Computed values

formula; space group; case; theory; theoretical electronic band gap [eV]; experimental value
Ir₆TiZr; P4/mmm, #123; -; r2SCAN+SOC; 0.0; -
InGa4N5; I-4m2; -; GW (G0W0@HSE06); 2.4; InGa4N5 (alloy, P63mc): band gap 2.66 eV (film, 45 nm, band-edge photoluminescence peak)
MoSrF₆; C2/m, #12; -; OFR2; 0.0; -
K₂Te; Cmcm, #63; -; HSE06; 1.9; -
Zn₃CdMg₂Se₆; P3m1, #156; -; HSE06; 0.7; -
Na₂H₂Cl₃F; Pm, #6; -; PBEsol; 4.9; -
B7NSb6; R3; -; HSE06; 1.8; -
Ta₂HfS₅Se; P3m1, #156; -; r2SCAN+D3(BJ)+SOC; 0.0; -
Ta₂Se₃; P2₁/m, #11; +2.4% (100) biaxial strain; r2SCAN; 0.0; -
ZrSSe; P2₁/m, #11; +1.5% (100) biaxial strain; HSE06+D3; 1.5; unstrained ZrSSe (alloy, P-3m1): band gap 1.32 eV (optical absorption)
Pt2P3N; P21; -4.5% uniaxial strain along [010], other dimensions held; PBE0; 1.5; -
InPtMg; I4mm, #107; -; PBEsol; 0.0; -